Calculated properties

formula & space group & case & method & remark & result & expt. \\
\hline
ordered Sc₀.₂₅In₀.₅Ga₀.₂₅N & C2/m, no. 12 & - & PBEsol & - & lowest optical phonon frequency at Γ (imaginary shown as negative) 95.47 cm⁻¹ & - \\
Pb₂MgN₆C₆O₆ & R3̄, no. 148 & - & RS-DDH & - & theoretical VBM–CBM gap 5.65 eV & - \\
Ti4MoIr3 & I4/mmm & - & WC & - & D(E) averaged from about 0.2 eV below to about 0.2 eV above EF 0.550 states/eV per atom & - \\
Al₃B₂N₅ & R3m, no. 160 & - & vdW-DF2 & doubtful: it includes the strain energy of another functional's geometry & ΔEf -1.31 eV atom⁻¹ & - \\
GaAu₂Sb & R3̄m, no. 166 & - & PET-OMAD-S (machine-learned potential) & doubtful: it relaxed to a cell whose proportions differ from the given one's by over 8%; without LO-TO splitting & highest Γ-point phonon frequency 180 cm⁻¹ & - \\
Li₃CeBi₂ & P3̄m1, no. 164 & -1.5% (101̄0) biaxial strain & PET-OMat-S (machine-learned potential) & - & cell volume per atom 23.7 Å³/atom & unstrained Li3CeBi2 (P-3m1): volume 23.63 Å³/atom (200 K, diffraction) \\
ScAlN2 & R-3m & -0.8% uniaxial strain along [11-20] & PET-OMAD-S (machine-learned potential) & - & elastic strain energy 0.765 meV/atom; applied uniaxial stress (σ > 0 for tension) -3.162 GPa & - \\
AlB2N3 & I-4m2 & +1.5% biaxial strain in the (110) plane & PBEsol & - & elastic strain energy 5.653 meV/atom; mean in-plane stress (negative in compression) 8.250 GPa & - \\
VAu₅ & P2/m, no. 10 & - & HSEsol & - & magnetic moment per atom 0.00 μB/atom & - \\
ScZrRuCu & F-43m & on the lattice of ScZrRuIr & PBEsol & - & electron-phonon mass enhancement parameter λ 0.437; mean free path of electrons at room temperature 5.232 nm & - \\
SiSe₂ & I4̄2d, no. 122 & at 3 gigapascals & PET-OMAD-S (machine-learned potential) & - & cell volume per atom 22.5 Å³/atom & SiSe2 (Ibam) at ambient pressure: volume 28.25 Å³/atom (diffraction) \\
ordered CsAuSe₀.₅Te₀.₂₅S₀.₂₅ & Imm2, no. 44 & constrained to the Rb₄Au₄Se₂TeS lattice & r2SCAN & without LO-TO splitting & highest Γ-point phonon frequency 331 cm⁻¹ & - \\